Computed values

compound, space group, system, functional, remark, result, expt.
Co5PdCu2, "R3m, No. 160", -, r2SCAN meta-GGA, -, volume 12 Å³/atom, -
AsS, Fm-3m, at 4.5 GPa, DFT-LDA, -, calculated band gap 0.0 eV, "AsS (α-realgar, P21/c) at ambient pressure: band gap 2.4 eV"
In4AlP3Bi2, "I-4m2, No. 119", -, DFT (PBEsol), -, shear modulus (Hill average) 22.83 GPa; Young's modulus (Hill average) 59.87 GPa; elastic constant C11 86.72 GPa; elastic constant C12 31.89 GPa; elastic constant C13 41.78 GPa; elastic constant C33 71.29 GPa, -
Mn2CoPb, "F-43m, No. 216", on the lattice of Mn2CoGe, r2SCAN meta-GGA, -, calculated band gap 0.0 eV, -
In2BiSe, R-3m, -, DFT (PBEsol), -, formation energy -0.2 eV/atom, -
Mo2Ag2NiAl3, "P4mm, No. 99", -, HSE06 hybrid DFT, -, calculated band gap 0.0 eV, -
YCoSi2, Cmcm, -, r2SCAN meta-GGA, -, density 5.262 g/cm³; mean distance to the nearest neighbour 2.426 Å; lattice constant a 4.025 Å; lattice constant b 16.18 Å; lattice constant c 3.953 Å; mean distance from the Y site to its 15 nearest neighbours 3.078 Å, -
TaZnAl2, "I-4m2, No. 119", -, HSE12s, without LO-TO splitting, highest zone-center phonon 372 cm-1, -
AgCdSbSe2, "P21/m, No. 11", -, MS-PBEl, -, volume 26 Å³/atom, -
ScFeC2, "Amm2, No. 38", -, SOGGA11, -, formation energy -0.5 eV/atom, -
ZnCN2, R-3m, +1% uniaxial strain along [1-100], vdW-DF2, -, volume 12 Å³/atom, "unstrained ZnCN2 (I-42d): volume 13.16 Å³/atom (293 K, diffraction)"
MnNi7, R-3m, on the lattice of MnPd7, PBEsol+DMFT, -, largest lasting moment of a d shell in the paramagnet 4.058 μB; largest instantaneous moment of a d shell 4.132 μB, -
Ti2VSnSe8, "P3m1, No. 156", -, r2SCAN+rVV10, doubtful: it includes the strain energy of another functional's geometry, formation energy -0.9 eV/atom, -
OsSe4, "C2/m, No. 12", -, optB86b-vdW, -, density of states within about 0.2 eV of the Fermi level 0.327 states/eV per atom, -
B5AlSb3As3, P3m1, -, DFT (PBEsol), -, formation energy 0.3 eV/atom, -
MgCr5Se8, "F-43m, No. 216", -, MVS, -, density of states within about 0.4 eV of the Fermi level 0.290 states/eV per atom; spin polarisation near the Fermi level 99.96 %; largest spin moment on one atom 3.722 μB, -